First-principles data

CoPt4Ni (P4/mmm), +2.25% uniaxial strain along [100] | MACE-MPA-0 (machine-learned potential) | energy relative to the unstrained cell 5.081 meV/atom | uniaxial stress, positive in tension 4.710 GPa
AgSbO3 (C2/m) | PET-OMAD-S (machine-learned potential) | volume 14.1 Å³ per atom; vs measured: AgSbO3 (Fd-3m): volume = 13.44 Å³/atom (298 K, diffraction)
Pd2Co2Sr3BaN2 (Fmmm) | PET-MAD-S 1.6 (machine-learned potential) (remark: without LO-TO splitting) | highest zone-center phonon 858 cm⁻¹
V2YLaO8 (I-4m2) | PET-OMAD-S (machine-learned potential) | transverse speed of sound in a polycrystal 3.123 km/s | elastic Debye temperature 430.3 K
In5NAs3Sb (R3m), 2 GPa | r2SCAN | change in volume -3.150 %
MgGeP2 (I-42d) | SevenNet-0 (machine-learned potential) (remark: without LO-TO splitting) | highest zone-center phonon 332 cm⁻¹
Cr2La2O3Te2 (I4/mmm) | r2SCAN+SOC (remark: not the ground state) | density of states within about 0.2 eV of the Fermi level 0.292 states/eV per atom | largest spin moment on one atom 3.730 μB | largest orbital moment on one atom, in size 0.009 μB
PtZrSSe3 (P3m1) | rVV10 | volume 23.5 Å³ per atom
SnMgK2Se4 (I-4) | PET-OMAD-S (machine-learned potential) | lowest optical phonon at the zone centre (negative if imaginary) 42.54 cm⁻¹
Ti3NbMoGe3 (P4mm) | HSE06 | calculated band gap 0.00 eV
NbTaSc6O2 (Fm-3m) | r2SCAN+rVV10 | density of states within about 0.2 eV of the Fermi level 1.237 states/eV per atom
AgBSe2 (Cc), 2 GPa | N12-SX | calculated smallest direct gap 1.756 eV
Au2Y (I4/mmm), fixed HfAu2 cell | PET-OMAD-S (machine-learned potential) | shear modulus (Hill average) 62.43 GPa | Young's modulus (Hill average) 169.0 GPa | elastic constant C11 218.9 GPa | elastic constant C12 186.0 GPa | elastic constant C13 147.3 GPa | elastic constant C33 350.1 GPa
ZnCd2Se3 (Cc) | revPBE0 | calculated band gap 2.42 eV; vs measured: ZnCd2Se3 (alloy, P63mc): band gap = 1.99 eV (295 K, photoluminescence)
InBa3O (Pm-3m) | PBEsol | bulk modulus 36 GPa
PtSnS2Te2 (P3m1) | r2SCAN+D3(BJ) | volume 25.3 Å³ per atom
Ta2SiGe (P2/m) | PET-OMAD-S (machine-learned potential) (remark: without LO-TO splitting) | highest zone-center phonon 383 cm⁻¹
Sn2O3 (C2/m), +2% biaxial strain in the (001) plane | M08-HX | calculated band gap 4.62 eV
Al2PAs (R3m) | GFN1-xTB (tight binding) | volume 21.4 Å³ per atom
Sc2PdAu3 (P4mm) | PBEsol | density of states within about 0.2 eV of the Fermi level 0.459 states/eV per atom | shear modulus (Hill average) 52.78 GPa | Young's modulus (Hill average) 140.6 GPa | elastic constant C11 167.8 GPa | elastic constant C12 127.1 GPa | elastic constant C13 105.6 GPa
CaSrCs2Cl6 (Fm-3m) | LDA (remark: doubtful: it includes the strain energy of another functional's geometry) | formation energy -2.47 eV per atom
Cu4CaP2 (R-3m) | PBEsol | density of states within about 0.2 eV of the Fermi level 0.213 states/eV per atom | shear modulus (Hill average) 35.88 GPa | Young's modulus (Hill average) 96.63 GPa | elastic constant C11 203.8 GPa | elastic constant C12 96.98 GPa | elastic constant C13 54.56 GPa
AlGa2NP2 (Imm2), 4 GPa | PET-OMat-S (machine-learned potential) | mean lattice thermal conductivity at 300 K 34.62 W/(m K) | mean lattice thermal conductivity at 300 K with a single isotope of each element 35.56 W/(m K)
Zn2Hg2CdS5 (Imm2) | PET-OMAD-S (machine-learned potential) | bulk modulus 65 GPa
A-type Y2O3 (P-3m1), at 8 GPa | r2SCAN | lattice constant a 3.617 Å | lattice constant c 5.682 Å | density 5.824 g/cm³ | mean distance to the nearest neighbour 2.241 Å | mean distance from the Y site to its 7 nearest neighbours 2.335 Å; vs measured: Y2O3 (bcc, Ia-3) at ambient pressure: density = 5.03 g/cm³
Ga3AuSc2 (P3m1) | PBEsol | density of states within about 0.2 eV of the Fermi level 0.281 states/eV per atom
Hg4CdSe4Te (I-4m2) | r2SCAN | lowest optical phonon at the zone centre (negative if imaginary) 11.30 cm⁻¹
Li2H6PtO6 (P-3), biaxially strained by -2.25% in the (0001) plane | rVV10 (remark: without LO-TO splitting) | highest zone-center phonon 3411 cm⁻¹
PbCa2SrTe3Se (Pm) | PBEsol | longitudinal speed of sound in a polycrystal 3.658 km/s | transverse speed of sound in a polycrystal 2.090 km/s | elastic Debye temperature 218.5 K
ZrSSe (P63mc) | r2SCAN+rVV10 | calculated smallest direct gap 1.528 eV
InZr3N (Pm-3m) | PBEsol | formation energy -0.99 eV per atom
V2AlZn5 (C222) | BLYP | magnetic moment 0.58 μB per atom